Calculated properties

HSE06 gives Pd$_4$In$_3$GaSn$_4$ (P$\bar{4}$3m) a volume of 21.6 Å³ per atom. PBEsol predicts that In4Sb3P (Cm) has a volume of 32.1 Å³ per atom. PET-OMat-S+D3(BJ) (machine-learned potential) predicts that RbAuC$_2$ (P4/mmm) (under uniaxial strain of -4.5% in the [001] direction) has a volume of 25.1 Å³ per atom. In the lab, ZnTa2O6 (Pbcn) shows a volume of 11.32 Å³/atom (diffraction). r2SCAN+rVV10 gives zinc tantalate (ZnTa$_2$O$_6$) (Imm2) a volume of 12.0 Å³ per atom. HSE06 gives InGa$_3$SbAs$_3$ (Pm) a volume of 25.7 Å³ per atom. PET-OMAD-S (machine-learned potential) predicts that CaGe (Cmcm) has a volume of 24.0 Å³ per atom. HISS+SOC gives HfNiCuIn (F$\bar{4}$3m) a volume of 15.5 Å³ per atom. HSE06+D3(BJ) gives TlGaSSe (P6$_3$mc) a volume of 24.4 Å³ per atom. r2SCAN+rVV10 gives CaZrHf$_2$O$_7$ (C2) ((001) plane strained biaxially by +1%) a volume of 15.3 Å³ per atom. r2SCAN predicts that In$_2$BAlAs$_4$ (R3m) has a volume of 23.4 Å³ per atom. PET-MAD-S 1.6 (machine-learned potential) gives CdHgS$_2$ (R3m) a volume of 25.8 Å³ per atom. LDA gives GaAl$_2$N$_3$ (Immm) a volume of 8.6 Å³ per atom. In the lab, unstrained MoN (P63mc) shows a volume of 10.01 Å³/atom (diffraction). MS-PBEl gives molybdenum mononitride (MoN) (P6$_3$/mmc) ((11$\bar{2}$0) plane strained biaxially by +1.2%) a volume of 10.2 Å³ per atom. As measured, unstrained InBi (P4/nmm) has a volume of 29.88 Å³/atom (diffraction). PBEsol gives indium bismuthide (InBi) (P4/nmm) ((001) plane strained biaxially by +2.4%) a volume of 29.4 Å³ per atom. vdW-DF3-opt1 predicts that RbBrF$_2$ (R$\bar{3}$m) ((0001) plane strained biaxially by -0.75%) has a volume of 26.1 Å³ per atom. rev-vdW-DF2 predicts that Ti$_2$Nb$_3$CN$_4$ (P$\bar{6}$m2) has a volume of 10.7 Å³ per atom. vdW-DF3-opt1 gives Na$_2$LiAs (P6$_3$/mmc) a volume of 21.1 Å³ per atom. PET-OMat-S (machine-learned potential) predicts that HfFeNiSi$_2$ (I$\bar{4}$m2) (under uniaxial strain of -0.8% in the [001] direction) has a volume of 13.4 Å³ per atom. Measurements on VNi3 (I4/mmm) find a volume of 11.14 Å³/atom (diffraction). WC gives D022 VNi$_3$ a volume of 10.7 Å³ per atom. PBEsol gives BeCd$_2$SeTe$_2$ (Imm2) a volume of 27.7 Å³ per atom. r2SCAN gives Hf$_2$Al (I4/mcm) a volume of 20.2 Å³ per atom. PET-OMAD-S (machine-learned potential) gives RbNaCa2AsSb (P4mm) a volume of 34.5 Å³ per atom. r2SCAN predicts that RuCd$_2$ (I4/mcm) has a volume of 19.2 Å³ per atom. PBEsol gives In3GaSe6 (R3) a volume of 24.3 Å³ per atom. r2SCAN+SOC gives Mg2La2Pd (I4/mmm) a volume of 27.4 Å³ per atom. r2SCAN gives SrZn2GaSi (I4mm) a volume of 19.5 Å³ per atom. EAM (force field) predicts that W$_5$TaAl$_2$ (P$\bar{4}$m2) has a volume of 17.0 Å³ per atom. MACE-MPA-0 (machine-learned potential) predicts that Ga4NAs2Sb (I-42m) (at 1.5 GPa) has a volume of 20.8 Å³ per atom. revTPSS gives YTi$_2$N$_3$ (I4/mmm) (P = 4.5 GPa) a volume of 11.0 Å³ per atom. r2SCAN+D3(BJ)+SOC gives Zn$_3$TeN$_4$ (I$\bar{4}$2m) a volume of 12.4 Å³ per atom. r2SCAN-L predicts that Al$_3$GaPAsSb$_2$ (Amm2) has a volume of 25.2 Å³ per atom. LDA gives Ge$_7$C$_3$ (Imm2) a volume of 15.1 Å³ per atom.